| formula | symmetry | method | average volume per atom [Å3/atom] | measured |
|---|---|---|---|---|
| tetragonal AuCsC<sub>2</sub> | P4/mmm, no. 123 | PET-MAD-S 1.6 (machine-learned potential) | 29.8 | - |
| tetragonal CuBa<sub>2</sub>H<sub>6</sub> | I4/mmm, no. 139 | r2SCAN meta-GGA | 13.4 | - |
| Pd2PTe3 | P-3m1 | r2SCAN meta-GGA | 23.3 | - |
| orthorhombic SnPb<sub>2</sub>MgSe<sub>4</sub> | Cmmm, no. 65 | PET-OMat-S (machine-learned potential) | 27.5 | - |
| normal spinel SnMg<sub>2</sub>O<sub>4</sub> | - | r2SCAN meta-GGA | 11.2 | - |
| cubic Pb<sub>5</sub>Sn<sub>3</sub>Cu<sub>4</sub> | P-43m, no. 215 | HISS | 24.1 | - |
| monoclinic Ti<sub>5</sub>SeS<sub>3</sub> | Cm, no. 8 | DFT (PBEsol) | 16.3 | - |
| rhombohedral Au<sub>3</sub>Sc<sub>4</sub>Ge | R-3m, no. 166 | PET-MAD-S 1.6 (machine-learned potential) | 19.3 | - |
| Hf2NbC3 | I4/mmm | r2SCAN meta-GGA | 12.0 | - |
| orthorhombic Cd<sub>3</sub>S<sub>2</sub>Te | Imm2, no. 44 | MACE-MPA-0 (machine-learned potential) | 29.3 | - |
| tetragonal CaCs<sub>4</sub>F<sub>5</sub> | I4/m, no. 87 | r2SCAN+SOC | 28.9 | - |
| BaNiO3 | P63mc | DFT (PBEsol) | 13.0 | volume 13.20 Å³/atom (diffraction) |